{"formula": "NbCu3Se3Te", "sg": "R3m, No. 160", "xc": "r²SCAN+D3(BJ)-ATM", "me* [m0]": 1.02}
{"formula": "hexagonal chromium disilicide", "case": "-3.6% uniaxial strain along [0001]", "experiment": "unstrained CrSi2 (P6422): volume = 12.02 Å³/atom (diffraction)", "xc": "MS1", "average volume per atom [Å³ per atom]": 11.4}